{"compound": "SiI3At", "space_group": "Pmn2_1, No. 31", "method": "revTPSS", "calculated band gap Eg [eV]": 2.53}
{"compound": "VNO2F6", "space_group": "Cmmm", "system": "at 2 GPa", "method": "HSE06+D3", "calculated band gap Eg [eV]": 5.10}
{"compound": "CrBrI2", "space_group": "Cmcm, No. 63", "method": "r2SCAN meta-GGA", "remark": "not the ground state", "calculated band gap Eg [eV]": 0.98}
{"compound": "Hf3Nb3Pt2", "space_group": "Pmm2, No. 25", "system": "ε = -4.5% along [010], all other strain components zero", "method": "vdW-DF2", "calculated band gap Eg [eV]": 0.00}
{"compound": "ordered MoS0.5Te1.5", "space_group": "P3m1, No. 156", "system": "biaxial ε∥ = +1%, (0001) plane", "method": "PBEsol+DMFT", "calculated band gap Eg [eV]": 0.00}
{"compound": "Ga3N2P", "space_group": "R3, No. 146", "method": "HSE06+D3(BJ)", "calculated band gap Eg [eV]": 1.12}
{"compound": "Ba2SrWO6", "space_group": "C2/m", "system": "+2.25% biaxial strain in the (010) plane, other dimensions held", "method": "HSE06 hybrid DFT", "calculated band gap Eg [eV]": 4.25}
{"compound": "C4H4As8", "space_group": "P2_1/c, No. 14", "system": "P = 4 GPa", "method": "HSE12", "calculated band gap Eg [eV]": 0.00}
{"compound": "CrRu2Ir6", "space_group": "C2/m, No. 12", "system": "biaxial ε∥ = -0.8%, (001) plane", "method": "HSE06 hybrid DFT", "calculated band gap Eg [eV]": 0.00}
{"compound": "NiSeO3", "space_group": "Pnma", "system": "-4.5% biaxial strain in the (001) plane", "method": "B1WC", "remark": "not the ground state", "calculated band gap Eg [eV]": 3.26}
{"compound": "cubic lanthanum gallate", "method": "HSE06 hybrid DFT", "calculated band gap Eg [eV]": 4.75, "measured": "LaGaO3 (Pnma): band gap 4.4 eV"}
{"compound": "RbLiCoSe2", "space_group": "I-4m2, No. 119", "method": "PBEsol+SOC", "remark": "not the ground state", "calculated band gap Eg [eV]": 0.00}
{"compound": "C6H16Al2Cl4N2", "space_group": "P-1, No. 2", "method": "GLLB-SC", "calculated band gap Eg [eV]": 9.06}
{"compound": "C11H20N2Se3", "space_group": "P1, No. 1", "method": "HSE06+D3(BJ)", "calculated band gap Eg [eV]": 2.74}
{"compound": "AgNCO", "space_group": "Cmcm, No. 63", "method": "HSE06 hybrid DFT", "calculated band gap Eg [eV]": 3.20, "measured": "optical gap 4.0 eV (optical)"}
{"compound": "TaNb2Si6", "space_group": "I2_12_12_1, No. 24", "system": "I212121 atomic arrangement with 33% mixed pairs", "method": "DFT (PBEsol)", "calculated band gap Eg [eV]": 0.00}